DFT results

rhombohedral TaHfC2 [R-3m], cell parameters taken from TaNbC2 | LDA (VWN) | DOS near EF (about ±0.2 eV): 0.265 states/eV per atom | avg. Fermi velocity vF: 7.625 10⁵ m/s
tetragonal MoRhAl2 [P4/mmm] | r²SCAN | DOS near EF (about ±0.2 eV): 0.532 states/eV per atom | avg. Fermi velocity vF: 6.096 10⁵ m/s | Hill shear modulus: 100.9 GPa | VRH Young's modulus: 257.9 GPa | stiffness matrix element C11: 349.7 GPa | stiffness matrix element C12: 82.47 GPa
tetragonal Cu2As [P4/nmm] | r²SCAN | DOS near EF (about ±0.2 eV): 0.324 states/eV per atom
rock-salt hafnium mononitride [Fm-3m], -3.6% (110) biaxial strain, out-of-plane dimension fixed | r²SCAN | DOS near EF (about ±0.2 eV): 0.271 states/eV per atom | avg. Fermi velocity vF: 11.68 10⁵ m/s | unscreened plasma energy averaged over polarisation directions: 9.798 eV | direction-averaged ρλ: 6.277 10⁻¹⁶ Ω m² | elastic strain energy: 68.73 meV atom⁻¹ | half-trace of the in-plane stress tensor (compression negative): -28.88 GPa [experimental value: HfN (Fm-3m): plasma energy = 7.3 eV (film, 295 K, Drude-Lorentz fit to published optical spectra)]
rhombohedral Li3Ga2 [R-3m] | GGA-PBEsol | DOS near EF (about ±0.2 eV): 0.184 states/eV per atom | Hill shear modulus: 36.47 GPa | VRH Young's modulus: 84.60 GPa | stiffness matrix element C11: 112.9 GPa | stiffness matrix element C12: 13.66 GPa | stiffness matrix element C13: 7.05 GPa
Li2PtGa [F-43m] | DFT-LDA | DOS near EF (about ±0.2 eV): 0.329 states/eV per atom | avg. Fermi velocity vF: 8.892 10⁵ m/s
hexagonal TaSbS2 [P-6m2] | GGA-PBEsol | DOS near EF (about ±0.2 eV): 0.297 states/eV per atom
B1 zirconium mononitride, -1% (001) biaxial strain | GGA-PBE | DOS near EF (about ±0.2 eV): 0.333 states/eV per atom | avg. Fermi velocity vF: 10.11 10⁵ m/s | unscreened plasma energy averaged over polarisation directions: 8.810 eV | ωp (basal plane): 8.853 eV | Drude plasma energy ħω_p along the c axis: 8.721 eV | direction-averaged ρλ: 6.636 10⁻¹⁶ Ω m² [experimental value: ZrN (Fm-3m): plasma energy = 7.66 eV (film, 295 K, Drude-Lorentz fit to published optical spectra), plasma energy = 8.07 eV (film, 295 K, Drude-Lorentz fit to published optical spectra)]